Computed values

orthorhombic GdScO3, +3% uniaxial strain along [100]; DFT (PBE); unit-cell edge length a 5.957 Å; lattice parameter b 7.933 Å; c lattice constant 5.475 Å; density ρ 6.423 g cm⁻³; average nearest-neighbor distance 2.145 Å; shortest center-to-vertex distance in the Sc coordination polyhedron 2.113 Å; vs expt.: GdScO3 (orthorhombic perovskite, Pnma): a = 5.481, c = 7.929 Å (Pbnm setting, on the paper's own axes); unstrained GdScO3 (perovskite, Pnma): density 6.638 g/cm³ (from unit-cell volume)
GdFe6Ge5Si (space group Cmcm); PBE+U; unit-cell edge length a 8.137 Å; lattice parameter b 17.63 Å; c lattice constant 5.097 Å
Nb2Se5 (space group I4/mmm), at 2 GPa; DFT (PBEsol); unit-cell edge length a 6.755 Å; c lattice constant 11.39 Å; density ρ 3.709 g cm⁻³; average nearest-neighbor distance 2.400 Å; shortest center-to-vertex distance in the Se coordination polyhedron 2.346 Å; d_max from Se to its first coordination shell 2.441 Å
δ′-NbN, +2.4% uniaxial strain along [0001]; DFT (PBEsol); unit-cell edge length a 2.943 Å; c lattice constant 5.636 Å; density ρ 8.399 g cm⁻³; average nearest-neighbor distance 2.207 Å; shortest center-to-vertex distance in the N coordination polyhedron 2.207 Å; d_max from N to its first coordination shell 2.207 Å; vs expt.: unstrained NbN (B1 (NaCl), Fm-3m): density 8.43 g/cm³; unstrained NbN (δ', anti-NiAs type, P63/mmc): a = 2.968, c = 5.535 Å (nominal formula, NbNx)
cubic CaVO3 (space group Pm-3m), at 3 GPa; DFT (PBE); unit-cell edge length a 3.784 Å; density ρ 4.259 g cm⁻³; average nearest-neighbor distance 2.049 Å; shortest center-to-vertex distance in the V coordination polyhedron 1.892 Å; d_max from V to its first coordination shell 1.892 Å; relative volume change -1.530 %; vs expt.: CaVO3 (cubic perovskite, Pm-3m) at ambient pressure: a = 3.76 Å; CaVO3 (perovskite type, Pnma) at ambient pressure: density 4.291 g/cm³ (X-ray cell volume)
Ba2ZrTiO6 (space group P4/mmm), -0.5% uniaxial strain along [001]; DFT (PBEsol); unit-cell edge length a 4.110 Å; c lattice constant 8.100 Å; density ρ 6.186 g cm⁻³; average nearest-neighbor distance 2.172 Å; shortest center-to-vertex distance in the O coordination polyhedron 1.931 Å; d_max from O to its first coordination shell 2.119 Å
MgAg2 (space group Cmcm), at 12 GPa; DFT (PBEsol); unit-cell edge length a 8.507 Å; lattice parameter b 4.755 Å; c lattice constant 4.597 Å; density ρ 8.575 g cm⁻³; average nearest-neighbor distance 2.727 Å; shortest center-to-vertex distance in the Mg coordination polyhedron 2.727 Å
Ga3AlAs4 (space group Pmm2); DFT (PBEsol); unit-cell edge length a 4.010 Å; lattice parameter b 8.024 Å; c lattice constant 5.656 Å; density ρ 4.889 g cm⁻³; average nearest-neighbor distance 2.452 Å; shortest center-to-vertex distance in the As coordination polyhedron 2.450 Å
thenardite (Na2SO4); DFT (PBE); unit-cell edge length a 5.934 Å; lattice parameter b 9.957 Å; c lattice constant 12.46 Å; density ρ 2.562 g cm⁻³; average nearest-neighbor distance 1.745 Å; vs expt.: a = 5.86 Å (oF56, on the paper's own axes), density 2.69 g/cm³ (288 to 298 K)
W3MoO12 (space group I4mm), -0.8% uniaxial strain along [110]; r2SCAN meta-GGA; unit-cell edge length a 7.496 Å; c lattice constant 7.980 Å; density ρ 6.219 g cm⁻³; average nearest-neighbor distance 1.818 Å; shortest center-to-vertex distance in the Mo coordination polyhedron 1.720 Å; d_max from Mo to its first coordination shell 1.892 Å
InGaZnO4 (space group R3m), +0.8% biaxial strain in the (0001) plane; DFT (PBE); unit-cell edge length a 3.383 Å; c lattice constant 25.91 Å; density ρ 6.089 g cm⁻³; average nearest-neighbor distance 2.012 Å; shortest center-to-vertex distance in the Zn coordination polyhedron 1.999 Å; d_max from Zn to its first coordination shell 2.029 Å; vs expt.: InGaZnO4 (amorphous): density 5.9 g/cm³ (film, X-ray reflectivity)
KNaAl2Te4 (space group I422); DFT (PBEsol); unit-cell edge length a 8.316 Å; c lattice constant 6.843 Å; density ρ 4.396 g cm⁻³; average nearest-neighbor distance 2.841 Å; shortest center-to-vertex distance in the Te coordination polyhedron 2.648 Å; d_max from Te to its first coordination shell 2.648 Å
Fe4Hf4Ge7 (space group I4/mmm); DFT (PBE); unit-cell edge length a 13.36 Å; c lattice constant 5.139 Å
ScGe2SbTe5 (space group P3m1), +2% biaxial strain in the (0001) plane; rev-vdW-DF2; unit-cell edge length a 4.299 Å; c lattice constant 16.77 Å; density ρ 5.877 g cm⁻³; average nearest-neighbor distance 2.950 Å; shortest center-to-vertex distance in the Sc coordination polyhedron 2.907 Å; d_max from Sc to its first coordination shell 3.033 Å
Au7Cu3 (space group C2); DFT (PBE); unit-cell edge length a 9.893 Å; lattice parameter b 4.995 Å; c lattice constant 7.240 Å; density ρ 15.64 g cm⁻³; average nearest-neighbor distance 2.732 Å; conventional-cell β 111.3 deg
LiCoMoO4 (space group P4122); PBE+U; unit-cell edge length a 6.066 Å; c lattice constant 8.539 Å